Calculated properties

## BiRh₃Sn₂ in P6̄2m
DFT-r2SCAN results
E_form: -0.39 eV/atom

## C₃MoW₃ in P6₃mc
DFT-r2SCAN results
√⟨v_F²⟩: 4.22 10⁵ m/s
plasma energy along the a direction: 3.83 eV
ωp,b: 3.83 eV
plasma frequency along the c axis: 1.36 eV

## molybdenum disilicide in P6₂22
r²SCANh results
V/N: 13.2 A^3/atom
observed: MoSi2 (I4/mmm): volume 13.42 Å³/atom (diffraction)

## BiVWO6 in Pna21, temperature: 300
Boltzmann equation in r²SCAN+U results
remark: without scattering by spins
mean phonon thermal conductivity κph at 300 K calculated using r2SCAN with a Hubbard U correction: 2.02 W/m-K
lattice thermal conductivity along the least conductive direction at 300 K (BTE, r2SCAN+U): 1.47 W/m-K
ratio of maximum to minimum directional lattice thermal conductivity at 300 K from the Boltzmann transport equation with r2SCAN+U: 1.72

## Ba₂O₅W(111) surface in P4mm
DFT-r2SCAN results
surface formation energy: 0.45 J m⁻²

## SrTe₃Tl₄(100) surface in I4/mcm
DFT-r2SCAN results
surface formation energy: 0.29 J m⁻²

## Mo₂Ta in P4/mmm
the Boltzmann equation for a metal (on r²SCAN's electron-phonon coupling, with PBEsol's spin-orbit correction) results
electronic mean free path ℓ at T = 300 K from r²SCAN, with any spin–orbit coupling correction included: 19.2 nm
phonon-limited electrical resistivity at 300 K: 5.13 micro-ohm cm
r2SCAN square-wire resistivity ρ (w = 8 nm, T = 300 K, any SOC correction included): 16.4 micro-ohm cm
Drude relaxation time at 300 K (r2SCAN, with any spin-orbit correction): 21.0 fs
resistivity along the most resistive direction divided by that along the least resistive (r²SCAN, any spin-orbit correction included): 1.24
ρph(300 K) along the best-conducting direction (r2SCAN, SOC-corrected where applicable): 4.80 micro-ohm cm

## BiFe₂LaO₆ in R3
r²SCAN+U, an upper bound results
E_nonpolar − E_polar: 21.1 meV/atom
polarization switching barrier: 21.1 meV/atom

## zinc-blende gallium antimonide in F4̄3m, temperature: 300
r²SCAN+rVV10 results
κL along c at 300 K (r2SCAN-BTE): 37.87 W/m-K
observed: thermal conductivity 0.32 W/(cm K) (zincblende, single crystal, 300 K)

## Cu3In in P63/mmc
G₀W₀@r²SCAN results
G0W0 electron lifetime at 2 eV: 13.7 fs
G₀W₀ IMFP for 2 eV electrons: 15.7 nm
G₀W₀ IMFP for 5 eV electrons: 4.2 nm
G0W0 hole lifetime at 2 eV: 19.4 fs
G0W0 hole inelastic mean free path at 2 eV: 3.2 nm

## Cu₂H₂Pt₃Zn in P4/mmm
DFT-PBEsol results
modulus of elasticity in shear: 63 GPa
Young's modulus of elasticity: 172 GPa

## B₄NbNi₂RuTa₂(011) surface in Pmm2, non-spin-polarized
DFT-PBEsol results
surface formation energy: 3.33 J m⁻²